Calculated properties

compound  symmetry  system  experiment  method  mean atomic volume [A^3/atom]
Ta2Mo2CN3  #25  -  -  r²SCAN  10.5
InGa3P2Bi2  P-4m2  -  -  PBEsol  26.7
LaScGa2  P4/mmm  +1% uniaxial strain along [001]  -  HISS  22.6
VRuTaO6  #102  -  -  PET-OMat-S (machine-learned potential)  11.3
CaGe4O9  #5  (010) plane strained biaxially by -1%  -  MACE-MPA-0 (machine-learned potential)  12.5
Ge2Sn3  #160  (0001) plane strained biaxially by +4.5%  -  LDA  30.4
strontium metaniobate  #55  -  SrNb2O6 (P21/c): volume = 13.18 Å³/atom (diffraction)  PBEsol  13.2
Ag2Ga2STe3  #5  at 1.5 gigapascals  -  r²SCAN  27.3